{"formula": "H4Nb5", "sg": "No. 87", "xc": "DFT-r2SCAN", "net magnetization [μB per atom]": 0.0}
{"formula": "YNi2Si2", "sg": "I4/mmm", "observed": "volume 14.97 Å³/atom (diffraction)", "xc": "DFT-r2SCAN", "V/N [Å³/atom]": 15}
{"formula": "MoV2W", "sg": "No. 225", "xc": "DFT-r2SCAN", "G [GPa]": 63, "E [GPa]": 175}
{"formula": "η-carbide-type Co3NW3", "xc": "DFT-r2SCAN", "net magnetization [μB per atom]": 0.8}
{"formula": "AgF5Fe", "sg": "No. 15", "xc": "DFT-r2SCAN", "max. atomic moment [μ_B]": 3.87, "saturation magnetisation μ_0M_s [T]": 0.00, "FM stabilisation energy against the most favourable competing order [meV per magnetic atom]": -184}
{"formula": "Cr10O15Sr", "sg": "No. 64", "xc": "DFT-r2SCAN", "max. atomic moment [μ_B]": 2.65, "saturation magnetisation μ_0M_s [T]": 0.00, "magnitude of the spin polarisation P at the Fermi energy [%]": 0.00, "FM stabilisation energy against the most favourable competing order [meV per magnetic atom]": -85}
{"formula": "Ag7Hg2Mg3", "sg": "No. 12", "xc": "derived from r2SCAN and from the RPA on the volume (on r2SCAN's orbitals)", "RPA contraction [%]": 1.4}
{"formula": "Ca2In8Ir", "sg": "No. 123", "xc": "DFT-r2SCAN", "ΔEf [eV/atom]": -0.4}
{"formula": "Al2FeMn", "sg": "No. 123", "case": "NM calculation", "xc": "DFT-r2SCAN", "V/N [Å³/atom]": 12}
{"formula": "B2 CaTl", "xc": "DFT-r2SCAN", "net magnetization [μB per atom]": 0.0}
{"formula": "P4Se5", "sg": "No. 33", "xc": "DD-RSH-CAM with spin-orbit coupling", "calculated bandgap [eV]": 2.8}
{"formula": "HfRhZn", "sg": "No. 63", "xc": "DFT-r2SCAN", "net magnetization [μB per atom]": 0.0}
{"formula": "Cs2Pd2RhSe4", "sg": "Fmmm", "xc": "DFT-HSE06", "calculated direct gap Eg^dir [eV]": 1.57, "mass per unit volume [g/cc]": 5.50, "formation energy ΔEcp relative to the most competing phases [meV per atom]": 23}
{"formula": "lead(II) oxide (PbO)", "sg": "No. 129", "xc": "DFT-r2SCAN", "G [GPa]": 12, "E [GPa]": 30}
{"formula": "β-sodium disulfide", "sg": "No. 194", "xc": "diffusion Monte Carlo on cohesion (with LDA's fixed nodes, against r2SCAN+rVV10)", "ΔE_coh (DMC − DFT) [eV/atom]": -0.06}
{"formula": "As4Sc5Te", "sg": "No. 194", "xc": "DFT-r2SCAN", "net magnetization [μB per atom]": 0.0}